{"compound": "zinc blende AlN", "system": "ε_biax = -1% in the (001) plane", "expt.": "AlN (F-43m): smallest direct gap 5.93 eV (film, spectroscopic ellipsometry)", "method": "evGW0@r²SCAN", "calculated lowest direct band-gap energy E_dir [eV]": 6.503}
{"compound": "Ti4Pt3NiGe4", "space_group": "R3m", "method": "r²SCAN+rVV10", "calculated lowest direct band-gap energy E_dir [eV]": 1.344}